Computed values

According to r2SCAN, Sr₅La₇Cu₁₂O₃₆ [C2] has an enthalpy of formation of -2.0 eV atom⁻¹.
Experimentally, TiAu (Pm-3m) has a volume of 17.23 Å³/atom (diffraction). At the r2SCAN level, B11 TiAu shows an average volume per atom of 17 A^3/atom.
According to PBE, AcRh [Pm-3m] has a computed band-gap energy of 0.0 eV.
At the DFT code (PBEsol) level, Si: silicon with 1 As, 2 N and 1 H added, in charge state +1, structure cced32 shows an energy change from the start of -0.76 eV.
At the r2SCAN+rVV10 level, Ca2P2Se6 [R-3] shows a total magnetic moment per atom of 0.0 μ_B/atom.
According to RPBE, the (111) face of Li₂CdPb [F-43m] (remark: relaxed again to a volume 8% larger than its try's) has an O adsorption energy (RPBE) of 0.39 eV, a S adsorption energy (RPBE) of -1.04 eV and a difference in energy of adsorption (O minus S) at the GGA-RPBE level of 1.42 eV.
According to HSE06, GaAlSb₂ [I-42d] has a computed Eg^dir of 1.57 eV.
According to r2SCAN, Li4PtIn [P6/mmm] has an average volume per atom of 15 A^3/atom.
At the PBE level, the (010) face of HoSbTe [Cmcm] shows a surface energy per unit area of 0.0 J m-2.
According to r2SCAN, RbBaBiF₆ [P3] has an average volume per atom of 17 A^3/atom.
According to r2SCAN+rVV10, the (0001) face of CdCl2-type cadmium(II) bromide has an ionization potential of 7.6 eV.
At the VASP (PBEsol with hybrid band edges) level, CuI–CuBr mixed crystal with 20% CuBr and Li impurities at a density of 10^17.3 cm⁻³ (growth conditions: 350 °C, anion share 0.4) shows a log₁₀ of the free-hole density nh in cm⁻³ of 18.20 and a log10(compensating charge concentration [cm^-3]) of 18.69.
At the r2SCAN level, MgNiSi [Pnma] shows an average volume per atom of 14 A^3/atom.
At the r2SCAN level, Ca₂Al₆O₁₁ [P4₂/mnm] shows an average volume per atom of 9 A^3/atom.
At the VASP (PBE, rigid bands) level, Cl|Si3|H at +2% strain with 20×10¹² electrons per cm² shows a Stark-effect gap shift ΔEg of 23 meV.
At the r2SCAN level, GdNiGe₃ [Cmmm] shows a total magnetic moment per atom of 0.0 μ_B/atom.
According to our DFT code (LDA), Ca on 1-plane MgS on Ge(110) has an electron Schottky barrier of 1.10 eV and a Fermi-level pinning factor S of -0.0025.
According to r2SCAN+rVV10, the (0001) face of HgHf₂TiS₆ [R-3] (another cut of the same face) has a surface energy per unit area of 0.1 J m-2.
At the golden rule with model ε(q) on k·p from HSE with spin-orbit coupling, exact exchange interpolated by composition level, In₂AsP (ε = −2%) shows a log10(direct Auger coefficient Cn) of -30.04 cm⁶/s.
At the DFT code (PBEsol) level, Ru: the Ru(0001) surface with 1 O, 2 Ru and 1 H added, structure dc8448 shows an energy change from the start of -0.89 eV.
According to r2SCAN+rVV10, chalcopyrite lithium gallium telluride has an average volume per atom of 29 A^3/atom.
According to r2SCAN, BaI2·H2O [Pnma] has a total magnetic moment per atom of 0.0 μ_B/atom.
According to r2SCAN+rVV10, TlBiF₈ [P-1] has an enthalpy of formation of -2.0 eV atom⁻¹.
According to r2SCAN, K₂Be₃S₄ [Ibam] has a total magnetic moment per atom of 0.0 μ_B/atom.